DFT results

At the r²SCAN level, In substituting for Ru in RuIrCo (I4mm) (1 in 9) shows a density of states N(E) averaged over approximately EF ± 0.4 eV of 1.074 states/eV per atom, a degree of spin polarisation around EF of -15.08 % and a max. atomic spin moment ms of 1.883 Bohr magnetons.

According to PBEsol, a FeCoPt₂(110) slab (Pmmm, no. 47) (6.5 Å film) has a mean nearest-neighbour (NN) spacing of 2.580 Å, a separation of the film's two opposite outermost atomic planes of 4.268 Å and a shortest interatomic distance of 2.566 Å.

According to PBEsol, a (100) film of Y2Pd2In (about 8 Å thick, with Cu for the outermost Pd) has a work function of 3.3 eV.

At the PBEsol+DMFT level, the (100) surface of CsCo2P2 (I4/mmm) (12.7 Å film) shows a largest screened d-shell local moment in the paramagnetic phase of 0.393 Bohr magnetons, an instantaneous d-shell moment (maximum over sites) of 1.421 Bohr magnetons and a ratio of the quasiparticle effective mass to the band mass of 1.419.

According to r²SCAN, Zr₂N₂Te (P3̄m1, no. 164) has a theoretical band gap Eg of 0.0 eV.

According to LDA, the (110) surface of MgIrRhAl (F-43m) (8.5 Å film) (remark: doubtful) has a density of states N(E) averaged over approximately EF ± 0.2 eV of 0.611 states/eV per atom.

At the PBEsol level, CsRb₂K₂LiBi₂ (R3̄m, no. 166) (remark: doubtful: the gap is so narrow that the bands may be inverted) shows a directionally averaged hole effective mass (harmonic mean) of 0.892 mₑ.

At the MS0 level, K₂SBr₆ (Fm3̄m, no. 225) shows a theoretical band gap Eg of 1.7 eV.

As measured, GaAs (F-43m) has a volume of 22.59 Å³/atom (diffraction). According to r²SCAN, GaAs (P42/mnm) has an average volume per atom of 24 Å³ per atom.

At the rVV10 level, a sheet of Hf4SSe6Te (Cm) (1 layer) shows an E_vac − E_CBM of 5.0 eV.

At the WC level, an Al-for-Sn substitution in SnGe₂Si₂ (P1̄, no. 2) (1 in 6) (remark: doubtful: it includes the strain energy of another functional's geometry) shows a substitutional energy of 0.1 eV.

At the HSE06 level, a neutral F-site vacancy (next to 2 Li and 2 Mn) in Li₂MnF₅ (C2/c, no. 15) (32-atom cell, from the pure elements) (remark: doubtful: it includes the strain energy of another functional's geometry) shows an E_f of 4.2 eV.

According to r²SCAN, a neutral O-site vacancy in K₂TaSnO₆ (Fm3̄m, no. 225) (30-atom cell) has a density of states N(E) averaged over approximately EF ± 0.4 eV of 0.371 states/eV per atom.

According to r²SCAN, Hf₅Te₆Se₂ (C2/m, no. 12) has an average distance d_avg from Te to the 3 nearest atoms of 2.896 Å and an average distance d_avg from Se to the 3 nearest atoms of 2.640 Å.

According to LDA, SrCu2In5 (C2/m) (remark: doubtful: it includes the strain energy of another functional's geometry) has a ΔHf of -0.2 eV atom⁻¹.

According to r2SCAN+rVV10, a Sb-for-Sn substitution (next to 3 Ge and 1 Si) in Sn₂Ge₇Si₇ (Pm, no. 6) (1 in 4) (remark: doubtful: it includes the strain energy of another functional's geometry) has a substitutional energy of 0.5 eV.

At the r²SCAN level, the (11-20) surface of Fe4PtNi3 (R3m) (3.8 Å film) shows a theoretical band gap Eg of 0.0 eV.

At the HSE12 level, the (010) surface of CsAu2P (Cmcm) (14.4 Å film) shows an ionization potential (IP) of 3.6 eV.

At the HSE06 level, the (110) surface of MgAgP (F-43m) (6.4 Å film) shows an E_vac − E_CBM of 3.9 eV.

At the r²SCAN level, a LaCoAl(100) slab (Pbcm, no. 57) (16.7 Å film) shows a density of states N(E) averaged over approximately EF ± 0.2 eV of 0.714 states/eV per atom.

According to PET-MAD-S 1.6 (machine-learned potential), Sn substituting for P (site 2 of 6) in GaB2P3 (Cm) (1 in 12) has a substitutional energy of 2.6 eV.

At the r²SCAN level, an Y₂Al(001) slab (Pnma, no. 62) (18.7 Å film) shows a work function of 3.4 eV.

According to HISS, a (110) slab of MgCN₂ (magnesium carbodiimide) (I4̄2d, no. 122) (12.6 Å film) (remark: doubtful: the cells may differ in a second way, such as a distortion that only some of them made, so their differences needn't come from the stated change) has a theoretical band gap Eg of 6.0 eV.

According to PET-MAD-S 1.6 (machine-learned potential), B substituting for C (next to 6 Ti) in HfTiGaC (P-3m1) (1 in 8) has a substitutional energy of 1.4 eV.